First-principles data

Crystal  Symmetry  experimental value  Method  Volume [Å³/atom]
BiSbSeTe2  #160  -  PET-MAD-S 1.6+D3(BJ) (machine-learned potential)  31.7
YAl3N4  #166  -  PW91  10.1
molybdenum (Mo)  -  volume 15.59 Å³/atom (diffraction)  DFT (PBE)  15.8
perovskite barium zirconium sulfide  #62  -  DFT (PBEsol)  24.3